DFT results

| crystal | symmetry | case | method | remark | result | expt. |
|---|---|---|---|---|---|---|
| CuGe$_{2}$As$_{3}$ | No. 9 | - | BEEF-vdW | doubtful: it includes the strain energy of another functional's geometry | formation energy from the elements -0.01 eV per atom | - |
| TiSSe | Pnma | on the lattice of ZrSSe | HSE06 hybrid DFT | - | calculated bandgap 1.48 eV | - |
| ScNiAl2 | P4/mmm | - | DFT (PBEsol) | doubtful: the cell and its end members may not have kept one structure | excess enthalpy over a mechanical mixture of Pm$\bar{3}$m ScAl and Pm$\bar{3}$m NiAl 137.1 meV per atom | - |
| β-Ga$_{2}$Se$_{3}$ | No. 9 | (001) in-plane biaxial strain of +1.6% | DFT (PBEsol) | - | atomic volume 25.0 Å³/atom | unstrained Ga2Se3 (Cc): volume = 24.56 Å³/atom (diffraction) |
| MnFe2Si | Fm-3m | +0.8% biaxial strain in the (110) plane | PBEsol+SOC | - | density of electronic states g(E) within roughly 0.2 eV on either side of the Fermi level 1.002 states/eV per atom; largest on-site spin moment 2.445 Bohr magnetons; max. abs. orbital moment on a single atom 0.014 Bohr magnetons | - |
| MgAcSnBr | No. 166 | - | HSE06+D3(BJ) | - | CBM effective mass 0.44 m_0 | - |
| ordered In$_{0.25}$Ga$_{0.75}$N | No. 115 | uniaxial strain ε = +2.25% along [100] | DFT (PBEsol) | - | strain energy 4.161 meV per atom; axial stress under uniaxial loading (tensile positive) 5.066 GPa | - |
| CdSn | Pm-3m | - | vdW-DF3-opt2 | without LO-TO splitting | highest optical phonon frequency at Γ 86 cm⁻¹ | - |
| SnPtS3Te | Pm | - | rVV10 | - | highest zone-center phonon frequency of the computed cell 299.1 cm⁻¹ | - |
| B2AsSb | P-4m2 | -0.75% uniaxial strain along [001] | DD-r2SCANH | - | calculated smallest direct gap 1.431 eV | - |
| MgCd$_{3}$Zn$_{2}$Se$_{6}$ | No. 156 | (11$\bar{2}$0) in-plane biaxial strain of +2.4% | PBEsol+D3 | - | calculated bandgap 0.50 eV | - |
| MoAlGe | No. 153 | in the unit cell of MoSiGe | HSE06 hybrid DFT | - | density of electronic states g(E) within roughly 0.2 eV on either side of the Fermi level 0.463 states/eV per atom | - |
| ordered MgS$_{0.4}$Se$_{0.2}$Te$_{0.4}$ | No. 8 | - | DFT (PBEsol) | - | orientationally averaged electronic relative permittivity ε$_{r}$,∞ 5.036; n$_{avg}$ (long-wavelength limit, mean over directions) 2.244 | - |
| BaNiAs$_{2}$ | No. 63 | - | PBEsol+DMFT | - | maximum PM-phase persistent d-shell moment 0.099 Bohr magnetons; max. instantaneous d moment 1.001 Bohr magnetons; quasiparticle mass renormalization 1.236 | - |
| ordered AgGa$_{0.5}$Al$_{0.5}$O$_{2}$ | No. 51 | - | r2SCAN meta-GGA | - | frequency of the lowest Γ-point optical mode (negative values denote imaginary frequencies) 38.71 cm⁻¹ | - |
| MnCo$_{2}$Sn$_{3}$ | No. 65 | (100) in-plane biaxial strain of +2% | DFT (PBEsol) | - | calculated bandgap 0.00 eV | - |
| BaMg$_{5}$P$_{4}$ | No. 164 | +2.25% strain along [1$\bar{1}$00], no Poisson relaxation | DFT (PBEsol) | - | static dielectric constant κ 21.0 | - |
| ordered KCuS$_{0.5}$Se$_{0.5}$ | No. 38 | - | r2SCAN+D3(BJ)-ATM | - | formation energy from the elements -0.84 eV per atom | - |
| TiRu$_{6}$Rh | No. 225 | - | r2SCAN meta-GGA | - | crystallographic density D$_{x}$ 11.43 g/cc; ⟨d$_{NN}$⟩ 2.689 angstrom; lattice parameter a 7.606 angstrom; ⟨d⟩ from the Ru site to its 12 NNs 2.689 angstrom | - |
| CaTi$_{2}$Pt$_{2}$ | No. 139 | in the unit cell of CaZr$_{2}$Pt$_{2}$ | MS-B86bl | - | calculated bandgap 0.00 eV | - |
| TaNbNi | Fmmm | - | TM | doubtful: it includes the strain energy of another functional's geometry | formation energy from the elements -0.20 eV per atom | - |
| Ru$_{4}$RhAl$_{5}$ | No. 123 | - | DFT (PBEsol) | - | atomic volume 13.2 Å³/atom | - |
| YSAt | P21/m | - | HSE06 hybrid DFT | - | atomic volume 38.8 Å³/atom | - |
| Ba2Ag3Ga | Pmm2 | - | HISS | - | calculated bandgap 0.00 eV | - |
| ordered ZrTa$_{0.5}$Nb$_{2.5}$Se$_{6}$ | No. 1 | - | DFT (PBEsol) | - | K$_{0}$ 54 GPa | - |
| TiV5C4N2 | C2 | - | SOGGA11 | - | atomic volume 9.3 Å³/atom | - |
| CsNaHgSe2 | I-4m2 | - | PET-OMat-S (machine-learned potential) | without LO-TO splitting | highest optical phonon frequency at Γ 211 cm⁻¹ | - |
| HfZr2S5Se | P3m1 | - | r2SCAN+D3(BJ) | - | m$_{h}$* (harmonic average over directions) 0.339 m_0 | - |
| LaNiRuSn$_{2}$ | No. 119 | - | TM | - | density of electronic states g(E) within roughly 0.2 eV on either side of the Fermi level 0.659 states/eV per atom | - |
| Pt$_{2}$AuAl | No. 123 | in the unit cell of Pt$_{2}$CuAl | r2SCAN meta-GGA | doubtful | ⟨v$_{F}$⟩ 4.047 10⁵ m/s | - |
| ordered Sr$_{0.5}$Ba$_{0.5}$O$_{2}$ | No. 12 | - | r2SCAN+D3(BJ)-ATM | without LO-TO splitting | highest optical phonon frequency at Γ 919 cm⁻¹ | - |
| MoP$_{2}$ | No. 12 | at 9 gigapascals | r2SCAN meta-GGA | - | lattice parameter a 8.368 angstrom; b 3.109 angstrom; cell parameter along the c axis 7.405 angstrom; crystallographic density D$_{x}$ 6.244 g/cc; ⟨d$_{NN}$⟩ 2.359 angstrom; shortest bond length from P to its first coordination sphere 2.163 angstrom | MoP2 (C2/m): c = 7.472 Å (X-ray diffraction, on the paper's own axes) |